DFT results

When Ag8CoSn3Te4S8 (Fmm2, no. 42) is calculated with r2SCANh, the max. atomic moment is 2.44 Bohr magnetons and the saturation magnetisation μ_0M_s is 0.06 T.
We ran DFT (r2SCAN) on HfMnSi2 (Pbam, no. 55) and found that its max. atomic moment is 2.10 Bohr magnetons, its saturation magnetisation μ_0M_s is 0.00 T, its modulus of the electron spin polarization P(EF) is 0.00 % and its energy of the lowest non-ferromagnetic order relative to the ferromagnetic state is -39 meV per magnetic atom.
When PuNiIn5 (P4/mmm, no. 123) is calculated with DFT (r2SCAN), the max. atomic moment is 5.26 Bohr magnetons, the saturation magnetisation μ_0M_s is 0.00 T, the modulus of the electron spin polarization P(EF) is 0.00 % and the energy of the lowest non-ferromagnetic order relative to the ferromagnetic state is -138 meV per magnetic atom.
When MnAl2Si (P6_3/mmc, no. 194) is calculated with DFT (r2SCAN), the max. atomic moment is 0.80 Bohr magnetons, the saturation magnetisation μ_0M_s is 0.00 T, the modulus of the electron spin polarization P(EF) is 0.00 % and the energy of the lowest non-ferromagnetic order relative to the ferromagnetic state is -12 meV per magnetic atom.
We ran r2SCAN+U on YTi7Si8O28 (P1, no. 1) and found that its max. atomic moment is 0.72 Bohr magnetons, its saturation magnetisation μ_0M_s is 0.07 T and its energy of the lowest non-ferromagnetic order relative to the ferromagnetic state is -2 meV per magnetic atom.
When Fe2Al13 (P-1) is calculated with DFT (r2SCAN), the max. atomic moment is 2.06 Bohr magnetons, the saturation magnetisation μ_0M_s is 0.00 T, the modulus of the electron spin polarization P(EF) is 0.00 % and the energy of the lowest non-ferromagnetic order relative to the ferromagnetic state is -20 meV per magnetic atom.
We ran DFT (r2SCAN) on Nb3V (Fm-3m) and found that its max. atomic moment is 1.58 Bohr magnetons, its saturation magnetisation μ_0M_s is 0.00 T, its modulus of the electron spin polarization P(EF) is 0.00 % and its energy of the lowest non-ferromagnetic order relative to the ferromagnetic state is -51 meV per magnetic atom.
We ran DFT (r2SCAN) on Fe6Ga (R-3m) and found that its max. atomic moment is 2.77 Bohr magnetons, its saturation magnetisation μ_0M_s is 2.13 T, its modulus of the electron spin polarization P(EF) is 22 % and its energy of the lowest non-ferromagnetic order relative to the ferromagnetic state is 68 meV per magnetic atom.
When VSeS (R3m, no. 160) is calculated with r2SCAN+rVV10 (remark: the magnetic order is undecided), the max. atomic moment is 0.95 Bohr magnetons, the saturation magnetisation μ_0M_s is 0.20 T and the energy of the lowest non-ferromagnetic order relative to the ferromagnetic state is 0.0 meV per magnetic atom.
We ran DFT (r2SCAN) on Y3MnB7 (Cmcm, no. 63) and found that its max. atomic moment is 1.68 Bohr magnetons, its saturation magnetisation μ_0M_s is 0.00 T, its modulus of the electron spin polarization P(EF) is 0.00 % and its energy of the lowest non-ferromagnetic order relative to the ferromagnetic state is -7 meV per magnetic atom.
We ran r2SCAN+rVV10 on Tl2Ba2Ca3Cu4O12 (I4/mmm) and found that its max. atomic moment is 0.44 Bohr magnetons, its saturation magnetisation μ_0M_s is 0.00 T, its modulus of the electron spin polarization P(EF) is 0.00 % and its energy of the lowest non-ferromagnetic order relative to the ferromagnetic state is -31 meV per magnetic atom.
We ran DFT (r2SCAN) on HfNi12Ga3 (Im-3m, no. 229) and found that its max. atomic moment is 0.25 Bohr magnetons, its saturation magnetisation μ_0M_s is 0.16 T, its modulus of the electron spin polarization P(EF) is 75 % and its energy of the lowest non-ferromagnetic order relative to the ferromagnetic state is 11 meV per magnetic atom.
When BaMo(PO4)2 (C2/m, no. 12) is calculated with r2SCAN+U, the max. atomic moment is 1.10 Bohr magnetons, the saturation magnetisation μ_0M_s is 0.00 T and the energy of the lowest non-ferromagnetic order relative to the ferromagnetic state is -7 meV per magnetic atom. Measurements on BaMo(PO4)2 (C2/m) find an ordered moment of 1.42 μB (monoclinic yavapaiite-type, for Mo, 1.5 K, neutron powder diffraction).
When Nb2Mn3Al (P6_3/mmc, no. 194) is calculated with DFT (r2SCAN), the max. atomic moment is 2.83 Bohr magnetons, the saturation magnetisation μ_0M_s is 0.00 T, the modulus of the electron spin polarization P(EF) is 0.00 % and the energy of the lowest non-ferromagnetic order relative to the ferromagnetic state is -185 meV per magnetic atom.
We ran DFT (r2SCAN) on Ba6Ir (Pnma, no. 62) (remark: the magnetic order is undecided) and found that its max. atomic moment is 0.05 Bohr magnetons, its saturation magnetisation μ_0M_s is 0.02 T and its modulus of the electron spin polarization P(EF) is 7 %.
We ran DFT (r2SCAN) on UCo5 (R-3m) and found that its max. atomic moment is 2.15 Bohr magnetons, its saturation magnetisation μ_0M_s is 0.73 T and its modulus of the electron spin polarization P(EF) is 60 %.